Within LDA+U, AgVO3 (silver vanadium trioxide) [#148] is found to have a volume per atom of 11.2 Å3/atom. When AgVO3 (C2/c) is measured, the volume is 14.08 Å³/atom (diffraction).